DFT results

Crystal, Symmetry, Method, Remark, Highest phonon wavenumber at q = 0 (without LO–TO splitting) [1/cm], experimental value
Ba2MgO3, #15, r2SCAN, without LO-TO splitting, 667, -
Zr4Zn2O, #12, r2SCAN, without LO-TO splitting, 441, -
NaBa4Sb3O12, #229, r2SCAN, without LO-TO splitting, 752, -
TmAgTe2, #164, r2SCAN+rVV10, without LO-TO splitting, 145, -
SrAgSbTe3, #11, r2SCAN+rVV10, without LO-TO splitting, 151, -
Ge2Te3, #162, r2SCAN+rVV10, without LO-TO splitting, 271, -
CoAl2Si2, #12, r2SCAN, without LO-TO splitting, 439, -
BiGa2RuO8, #65, r2SCAN, without LO-TO splitting, 766, -
CrSb(PO4)2, P21/m, r2SCAN+U, without LO-TO splitting, 1279, -
TiRuTe, F-43m, r2SCAN, without LO-TO splitting, 232, -
Co2Pt2O7, Fd-3m, r2SCAN+U, without LO-TO splitting, 786, -
γ′-GaSe, R-3m, r2SCAN+rVV10, without LO-TO splitting, 310, "GaSe (R-3m): highest zone-centre phonon = 308 cm⁻¹ (film, 75 nm, Raman)"
Er3CuSnS7, #173, r2SCAN, without LO-TO splitting, 393, -
apatite-type Ba2La3Si3O12F, -, r2SCAN, without LO-TO splitting, 972, -
Sm4Si2O7S3, I41/amd, r2SCAN, without LO-TO splitting, 1037, -
IrSiS, #4, r2SCAN, without LO-TO splitting, 508, -
KHoP4O12, #15, r2SCAN, without LO-TO splitting, 1359, -
monoclinic soda ash, -, r2SCAN, has imaginary modes; without LO-TO splitting, 1457, "Na2CO3 (C2/m): highest zone-centre phonon = 1425 cm⁻¹ (film, 80 K, infrared absorption)"
mu-Nb7Co6, -, r2SCAN, without LO-TO splitting, 313, -
C12H24Br2CaN6O7, #5, r2SCAN+rVV10, without LO-TO splitting, 3680, -
YPaS4, #12, r2SCAN+rVV10, without LO-TO splitting, 326, -
K3TaSe4, #62, r2SCAN+rVV10, without LO-TO splitting, 298, -
TbCu(SO4)(OH)3, Pnma, r2SCAN, without LO-TO splitting, 3736, -
Th2B2C3, #58, r2SCAN, without LO-TO splitting, 1376, -
BaGe2, Pnma, r2SCAN, without LO-TO splitting, 289, -
SbAsP2, #8, r2SCAN+rVV10, without LO-TO splitting, 436, -
Sr3AgSbO6, #167, r2SCAN, without LO-TO splitting, 630, -
potassium orthophosphate (K3PO4), #62, r2SCAN, without LO-TO splitting, 1050, -
Sr5Sb3, #193, r2SCAN+rVV10, without LO-TO splitting, 161, -
cesium nitrite (CsNO2), #152, r2SCAN, without LO-TO splitting, 1351, -
LiEu2(CN2)I3, #227, r2SCAN, without LO-TO splitting, 2072, -
BaLaAgTe2Se, #63, r2SCAN+rVV10, without LO-TO splitting, 160, -